Fe4Pt in I4/m, Ga substituting for Pt, 1 in 5 by r2SCAN → average DOS within approximately ±0.4 eV of the Fermi level 0.522 states/eV per atom, near-E_F spin polarization -44.32 %, total spin magnetic moment of the cell 58.1 Bohr magnetons, maximum local spin moment 2.976 Bohr magnetons
monoclinic Ta5Se8 in #12, Te(Se) center (site 1 of 3), 1 in every 16 substituted by PBEsol → average DOS within approximately ±0.4 eV of the Fermi level 0.548 states/eV per atom
monoclinic ordered Cu2GeSe0.5S0.5Te2 in #8 by HSE06 (remark: doubtful: it includes the strain energy of another functional's geometry) → ΔH_f -0.21 eV per atom
Zr2TiMoSe8 in C2/m by OFR2 → average DOS within approximately ±0.4 eV of the Fermi level 0.510 states/eV per atom
TlHgAsS3 in Cmce, Cd substituting for Tl, 25% Cd by PBEsol → computed energy gap between occupied and unoccupied states 0.000 eV
monoclinic Cr3Pd7 in #12 by vdW-DF2 (remark: not the ground state) → net spin moment 0.94 Bohr magnetons per atom
SnGe4S4Te in R3m by PET-OMAD-S (machine-learned potential) → softest optical mode frequency at q = 0 (negative if unstable) 39.03 cm⁻¹
D022 niobium trialuminide by PBEsol+DMFT → largest long-lived d-shell local moment in the paramagnetic state 0.000 Bohr magnetons, largest instantaneous d-electron local moment 1.699 Bohr magnetons
Ta4Co5, (100) slab, t_film ≈ 12 Å, surface ∥ parent {110}_cubic, outermost Co → Rh by rev-vdW-DF2 → work function 4.53 eV
tetragonal SrIr2SnSb in #129, (100) surface plane, slab thickness = 4.4 Å by r2SCAN → average DOS within approximately ±0.2 eV of the Fermi level 0.584 states/eV per atom
tetragonal NaAlSe2 in #122, neutral V(Se) center, 32-atom simulation cell, with respect to the elemental phases by LDA (remark: doubtful: it includes the strain energy of another functional's geometry) → defect formation enthalpy ΔH_f 3.10 eV
IrAl3 in Pnma, (010) surface, 11.5 Å film by r2SCAN (remark: doubtful) → γ_surf 1.53 J m⁻²
triclinic bismuth tantalate, Ru(Ta) center (site 1 of 2), 1 in every 4 substituted by HISS → computed max. energy gap near E_F 2.674 eV, computed energy gap between occupied and unoccupied states 2.674 eV, total spin magnetic moment of the cell 3 Bohr magnetons; vs lab value: undoped BiTaO4 (P-1): band gap 3.06 eV (powder, UV-vis diffuse reflectance)
monoclinic Fe2Pd5 in #15, (001) surface plane, slab thickness = 10.5 Å by HSE06 (remark: doubtful: the result may have an error that comes from the set-up or the analysis) → maximum local spin moment 3.712 Bohr magnetons
Ge2BiSb3Te8 in Cm, Sn substituting for Sb (site 2 of 3), 1 in 9 by HSE06 (remark: doubtful: it includes the strain energy of another functional's geometry) → substitution energy -0.22 eV
InCrO2 in R-3m by LDA → net spin moment 0.73 Bohr magnetons per atom
monoclinic ordered CaAuMg0.5Zn1.5Ga in #5 by WC (remark: doubtful: it includes the strain energy of another functional's geometry) → ΔH_f -0.46 eV per atom
tetragonal Rh4Pt in #87, (101) surface plane, slab thickness = 9.7 Å by r2SCAN → average DOS within approximately ±0.2 eV of the Fermi level 1.511 states/eV per atom
Ge14Sb2Se19 in P1, middle pair by PET-OMat-S (machine-learned potential) (remark: doubtful: it includes the strain energy of another functional's geometry) → energy of the pair relative to the two isolated defects 0.188 eV
tetragonal Ir2Ni3Pt9Ag2 in #139 by PBEsol (remark: doubtful) → average DOS within approximately ±0.4 eV of the Fermi level 1.250 states/eV per atom
L10 NbIr, (101) surface plane, slab thickness = 6.9 Å by PBEsol (remark: doubtful: the cells may differ in a second way, such as a distortion that only some of them made, so their differences needn't come from the stated change) → average DOS within approximately ±0.2 eV of the Fermi level 1.174 states/eV per atom
Zr3ZnIn2 in P4/mmm, (110) surface, 4.4 Å film by PBEsol → work function 3.84 eV
elpasolite Rb2NaTiF6 by PBEsol → average DOS within approximately ±0.4 eV of the Fermi level 0.420 states/eV per atom, near-E_F spin polarization 99.64 %, maximum local spin moment 0.762 Bohr magnetons
CrB-type ZrAl by HISS → average DOS within approximately ±0.4 eV of the Fermi level 0.486 states/eV per atom